We ran DFT-LDA on the (001) surface plane of Mg6Sn5Bi intermetallic in Immm (14.5 Å film) (remark: doubtful: the cells may differ in a second way, such as a distortion that only some of them made, so their differences needn't come from the stated change) and found that its vacuum work function is 4.0 eV.

We ran DFT-LDA on the (101) surface plane of Cu2PSe4 in I-42m (4.8 Å film) and found that its vacuum work function is 5.5 eV.

When the (101) surface plane of Ta3W2Ru intermetallic in P4/mmm (12.1 Å film) is calculated with r2SCAN meta-GGA, the vacuum work function is 3.8 eV.

When the (110) surface of Hf2AgCu in P4mm (7.0 Å film) is calculated with r2SCAN meta-GGA, the vacuum work function is 4.2 eV.

We ran HSE06 hybrid DFT on the (11-20) surface plane of MgHf2C (magnesium hafnium carbide) in R-3m (6.5 Å film) and found that its vacuum work function is 3.3 eV.

We ran DFT (PBEsol) on the (010) surface plane of Fe3B4 (iron boride) in Immm (4.4 Å film) and found that its vacuum work function is 5.5 eV.

When the (110) surface plane of CoCuAl2 intermetallic in Fm-3m (8.2 Å film) is calculated with r2SCAN meta-GGA, the vacuum work function is 4.8 eV.

We ran DFT (PBEsol) on the (010) surface plane of Ag2Al intermetallic in P21/m (10.4 Å film) and found that its vacuum work function is 4.2 eV.

When the (110) surface of BaAsF in Cmcm (8.5 Å film) is calculated with optB88-vdW, the vacuum work function is 2.3 eV.

We ran DFT (PBEsol) on the (010) surface of Y4ZnGa3 in Imm2 (10.7 Å film) and found that its vacuum work function is 3.4 eV.

When a (0001)-oriented slab of Ta5Mo2 intermetallic (about 13 Å thick ({111} on the underlying cubic axes), with W for the outermost Ta) is calculated with MS0, the vacuum work function is 4.1 eV.

When O substituting for Cl in a sheet of TeAsCl (1 in 12) is calculated with DFT (PBEsol) (remark: doubtful), the vacuum work function is 5.3 eV.

We ran HSE06 hybrid DFT on the (010) surface plane of Y5S6 (yttrium sulfide) in C2/m (11.5 Å film) and found that its vacuum work function is 2.7 eV.

In the lab, PdCoO2 (R-3m) shows a work function of 7.8 eV (single crystal, (0001) face, scanning tunnelling microscopy). We ran BEEF-vdW on the (11-20) surface plane of PdCoO2 delafossite (8.4 Å film) and found that its vacuum work function is 4.8 eV.

When the (010) surface plane of FeCo3Pt intermetallic in P21/m (5.4 Å film) is calculated with r2SCAN meta-GGA, the vacuum work function is 4.6 eV.

When the (10-10) surface plane of GdPdTl intermetallic in P-62m (13.3 Å film) is calculated with HISS, the vacuum work function is 3.4 eV.